formula	symmetry	case	functional	result	experiment
Cu2WO6	P-1	-	DFT-r2SCAN	formation enthalpy -1.33 eV atom⁻¹	-
NaMn2Ge2	I4/mmm, tetragonal	-	DFT-r2SCAN	signed distance to the hull of all other phases (positive above) 26 meV per atom; N(E_F) 0.43 per eV per atom	-
Li3WO4(OH)	P-1, triclinic	(2-10) surface	DFT-r2SCAN	surface formation energy 0.60 J m⁻²	-
NaCl-type LaSb	-	-	the RPA on formation and cohesion (on r2SCAN's orbitals)	energy of formation from the elements within the RPA -1.40 eV atom⁻¹	formation enthalpy = -261.1 kJ/mol (300 K, direct-reaction isoperibol calorimetry)
Ba4TeS5	C2/m, monoclinic	-	r2SCAN+rVV10	calculated band-gap energy 0.00 eV	-
SbAsTe2Se	C2/m, monoclinic	-	r2SCAN+rVV10	formation enthalpy -0.11 eV atom⁻¹	-
YRuBO5	P-1	-	DFT-r2SCAN	energy of the lowest non-altermagnetic order relative to the lowest altermagnetic order -2.6 meV per magnetic atom	-
LiCuO2	C2/m, monoclinic	-	r2SCAN+U+rVV10	density ρ 4.68 g cm⁻³; signed distance to the hull of all other phases (positive above) 21 meV per atom	-